DFT results

1. O4 Sn1 Sr2 in #138, Rh atom occupying a Sr lattice site, on 1 of 8 sublattice sites: HSE06 lattice constant a 5.775 Å, lattice constant c 12.44 Å, change in volume per atom -0.111 %
2. Ag2 Si1 Te3 in #8, Au atom occupying an Ag lattice site, on 1 of 12 sublattice sites: r2SCAN lattice constant a 7.673 Å, lattice constant b 13.18 Å, lattice constant c 7.218 Å, mean distance from the doped site to its 4 nearest neighbours 2.750 Å, change in volume per atom -0.325 %
3. Al3 Cu2 Sc1 in #191: r2SCAN lattice constant a 5.202 Å, lattice constant c 3.988 Å
4. Ni3Sn-type Ti3In, Pt atom occupying an In lattice site, on 1 of 6 sublattice sites: r2SCAN lattice constant a 5.837 Å, lattice constant c 4.795 Å, mean distance from the doped site to its 12 nearest neighbours 2.881 Å, change in volume per atom -1.780 %
5. Co1 Cu2 In2 in #69: PBEsol lattice constant a 4.386 Å, lattice constant b 4.389 Å, lattice constant c 16.39 Å, density 8.749 g/cm³, mean distance to the nearest neighbour 2.558 Å, mean distance from In to its 12 nearest neighbours 3.018 Å
6. Ag7 Cu1 in #65: r2SCAN lattice constant a 7.817 Å, lattice constant b 11.71 Å, lattice constant c 2.900 Å, density 10.24 g/cm³, mean distance to the nearest neighbour 2.770 Å, shortest distance between two atoms 2.732 Å
7. In1 O8 Rb1 W2 in #164: r2SCAN lattice constant a 5.875 Å, lattice constant c 7.580 Å [experimental value: a = 5.84, c = 7.598 Å (diffraction)]
8. CaInAlF6 in P312, La substituting for Ca, 1 in 6: r2SCAN lattice constant a 5.616 Å, lattice constant c 5.685 Å, mean distance from the doped site to its 6 nearest neighbours 2.407 Å, change in volume per atom 2.270 %
9. Mo4 Ta1 W4, film with its surfaces parallel to the (100) planes, with a thickness of about 10 Å, orientation given in the ordered crystal's own axes: PBEsol lattice constant a 3.153 Å, lattice constant b 9.467 Å, mean distance to the nearest neighbour 2.634 Å, height between the outermost atoms 7.696 Å
10. ScGe in C2/c, Sn substituting for Ge, 1 in 14: r2SCAN lattice constant a 4.029 Å, lattice constant b 10.15 Å, lattice constant c 3.795 Å, mean distance from the doped site to its 9 nearest neighbours 2.896 Å, change in volume per atom 1.778 %
11. Mg6 O8 Si1 in #225, Al atom occupying a Mg lattice site, on 1 of 12 sublattice sites: r2SCAN lattice constant a 8.349 Å, mean distance from the doped site to its 6 nearest neighbours 1.999 Å, change in volume per atom 1.539 %
12. Ni1 P2 Si1 in #156, Ge atom occupying a Si lattice site, on 1 of 9 sublattice sites: r2SCAN lattice constant a 3.480 Å, lattice constant c 6.399 Å, mean distance from the doped site to its 4 nearest neighbours 2.335 Å, change in volume per atom 0.522 %
13. C3 Hf1 Nb2 in #164: r2SCAN lattice constant a 3.208 Å, lattice constant c 7.831 Å, density 9.522 g/cm³, mean distance to the nearest neighbour 2.257 Å, shortest distance between two atoms 2.235 Å
14. Ag1 La2 Si2 in #127: r2SCAN lattice constant a 7.383 Å, lattice constant c 4.509 Å
15. Cd1 Hg3 Te4 in #31, I atom occupying a Te lattice site (site 2 of 3), on 1 of 16 sublattice sites: r2SCAN lattice constant a 9.360 Å, lattice constant b 8.121 Å, lattice constant c 7.640 Å, mean distance from the doped site to its 4 nearest neighbours 3.208 Å, change in volume per atom 2.275 %
16. Al1 N1 Y3 in #221, Ge atom occupying an Al lattice site, on 1 of 7 sublattice sites: r2SCAN lattice constant a 4.759 Å, mean distance from the doped site to its 12 nearest neighbours 3.361 Å, change in volume per atom -0.642 %